{"formula": "tetragonal Fe5PtPd4", "sg": "No. 123", "case": "(101) face, 10.6 Å film", "xc": "HSE06", "calculated energy band gap [eV]": 0.00}
{"formula": "rhombohedral InGa2AlO6", "sg": "No. 148", "xc": "HSE06", "calculated energy band gap [eV]": 4.44}
{"formula": "Ni5SiSe2", "case": "neutral antisite Ni on the Se sublattice in a sheet, 32-atom cell", "xc": "LDA", "remark": "doubtful", "vacuum work function [eV]": 4.43}
{"formula": "Sc2Pt3Sn", "sg": "P-3m1", "case": "(10-10) surface, 11.9 Å film", "xc": "vdW-DF3-opt2", "vacuum work function [eV]": 4.26}
{"formula": "Ag11AuSn4", "sg": "Pm", "case": "far pair", "xc": "r2SCAN", "defect pairing energy (negative when pairing is favourable) [eV]": 0.033}
{"formula": "orthorhombic Ta2Ni3Rh", "sg": "No. 38", "xc": "vdW-DF2", "remark": "doubtful: the cell and its end members may not have kept one structure", "TaRh2–TaNi2 mixing energy (Immm endmembers as reference) [meV per atom]": -8.095}
{"formula": "mitrofanovite Pt3Te4", "sg": "R-3m", "xc": "BEEF-vdW", "electronic DOS in a window of about ±0.4 eV centered on the Fermi energy [states/eV per atom]": 0.338}
{"formula": "In2PAs", "sg": "P3m1", "case": "neutral As vacancy, 36-atom cell", "xc": "BLYP", "remark": "doubtful", "net spin magnetisation per cell [Bohr magnetons]": 0.001, "largest local magnetic moment (spin contribution) [Bohr magnetons]": 0.000}
{"formula": "trigonal SrY2S3", "sg": "No. 164", "case": "(11-20) face, 4.0 Å film", "xc": "HSE06", "remark": "doubtful: it includes the strain energy of another functional's geometry", "γ_surf [J m⁻²]": 0.94}
{"formula": "HfSe3", "sg": "P21/m", "xc": "r2SCAN-L", "calculated largest Eg near the Fermi energy [eV]": 0.486, "calculated energy gap between occupied and unoccupied states [eV]": 0.486, "observed": "band gap = 1.02 eV"}
{"formula": "orthorhombic ZrTa5C6", "sg": "No. 65", "case": "(010) face, 6.7 Å film", "xc": "r2SCAN", "γ_surf [J m⁻²]": 1.71}
{"formula": "orthorhombic CaYRhGa", "sg": "No. 38", "case": "(010) face, 4.0 Å film", "xc": "HSE12s", "electronic DOS in a window of about ±0.2 eV centered on the Fermi energy [states/eV per atom]": 0.643}
{"formula": "MnCoGe", "sg": "Pnma", "case": "(010) surface, 7.4 Å film", "xc": "HSEsol", "calculated energy band gap [eV]": 0.00}
{"formula": "rhombohedral La3Ru2", "sg": "No. 167", "case": "neutral La vacancy, 30-atom cell", "xc": "r2SCAN", "average outward displacement of the defect's nearest neighbors [Å]": -0.571, "maximum host-atom displacement [Å]": 1.350}
{"formula": "rhombohedral V3Cr2Al2", "sg": "No. 166", "case": "neutral antisite Al on the vanadium sublattice (next to 6 Al, 4 Cr and 4 V), 28-atom cell", "xc": "rVV10", "electronic DOS in a window of about ±0.4 eV centered on the Fermi energy [states/eV per atom]": 0.903, "spin polarization around the Fermi energy [%]": 2.09, "net spin magnetisation per cell [Bohr magnetons]": 5.411, "largest local magnetic moment (spin contribution) [Bohr magnetons]": 1.081}
{"formula": "ScAlTaNbO8", "sg": "Cm", "xc": "SevenNet-l3i5+D3(BJ) (machine-learned potential)", "speed of sound (shear waves, polycrystal) [km/s]": 3.308, "Debye temperature ΘD from the average sound velocity [K]": 471.4}
{"formula": "tetragonal NbNiSi", "sg": "No. 129", "case": "(100) face, 7.1 Å film", "xc": "HSE06", "calculated energy band gap [eV]": 0.00}
{"formula": "orthorhombic HfTiMoC2N", "sg": "No. 44", "xc": "r2SCAN", "calculated energy band gap [eV]": 0.00}
{"formula": "monoclinic SrZnF4", "sg": "No. 15", "case": "Ba substitutional on Sr, 1 in 4", "xc": "PBEsol", "calculated largest Eg near the Fermi energy [eV]": 5.039, "calculated energy gap between occupied and unoccupied states [eV]": 5.039}
{"formula": "monoclinic ScAgF4", "sg": "No. 14", "case": "(010) face, 12.9 Å film", "xc": "HISS", "calculated energy band gap [eV]": 5.22}
{"formula": "α-zirconium monosilicide", "case": "(110) face, 8.3 Å film", "xc": "HSE06", "calculated energy band gap [eV]": 0.00, "observed": "bulk ZrSi (B27, Pnma): band gap = 0 eV (metallic, no gap)"}
{"formula": "tetragonal TiMnSb", "sg": "No. 129", "case": "(001) face, 6.0 Å film", "xc": "r2SCAN", "nearest-neighbor distance averaged over all atoms [Å]": 2.559, "distance between the top and bottom atomic planes of the slab [Å]": 3.396, "min. internuclear distance [Å]": 2.503}
{"formula": "trigonal HfSn2Se6", "sg": "No. 164", "case": "neutral Se vacancy (site 1 of 3), 36-atom cell, from the pure elements", "xc": "HSE06+D3(BJ)", "remark": "doubtful: it includes the strain energy of another functional's geometry", "formation energy [eV]": 4.63}
{"formula": "monoclinic SnGeSi14C4", "sg": "No. 6", "xc": "PBEsol", "atomic volume [Å³ per atom]": 16.7}